Computed values

trigonal Ni2Ir3RuSi3 (P3m1, trigonal) by MACE-MPA-0 (machine-learned potential) (remark: without LO-TO splitting) => maximum zone-center phonon frequency (no LO-TO splitting) 345 cm-1
tetragonal ScYN2 (P4/mmm, tetragonal), ε_[110] = -0.8%, uniaxial by DFT (PBE) (remark: without LO-TO splitting) => maximum zone-center phonon frequency (no LO-TO splitting) 513 cm-1
orthorhombic Al2In2Eu (Imm2, orthorhombic) by PET-OMat-S (machine-learned potential) (remark: without LO-TO splitting) => maximum zone-center phonon frequency (no LO-TO splitting) 311 cm-1
hexagonal In (indium metal) (P6/mmm, hexagonal) by PET-OMAD-S (machine-learned potential) (remark: without LO-TO splitting) => maximum zone-center phonon frequency (no LO-TO splitting) 104 cm-1
tetragonal ScHF2 (P4/mmm, tetragonal) by DFT (PBE) (remark: without LO-TO splitting) => maximum zone-center phonon frequency (no LO-TO splitting) 1349 cm-1
MgZnSe2 (P3m1), +2.25% uniaxial strain along [11-20], other dimensions held by DFT (PBE) (remark: without LO-TO splitting) => maximum zone-center phonon frequency (no LO-TO splitting) 274 cm-1
trigonal ordered Si0.5Ge0.5 (P3m1, trigonal), ε_[1-100] = -1%, uniaxial by GFN1-xTB (tight binding) (remark: without LO-TO splitting) => maximum zone-center phonon frequency (no LO-TO splitting) 388 cm-1 [experimental value: Si0.5Ge0.5 (diamond-type random alloy, Fd-3m): highest zone-centre phonon 490 cm⁻¹ (film, 300 K, Raman scattering)]
rhombohedral InGa5N6 (R3, rhombohedral) by GFN1-xTB (tight binding) (remark: without LO-TO splitting) => maximum zone-center phonon frequency (no LO-TO splitting) 476 cm-1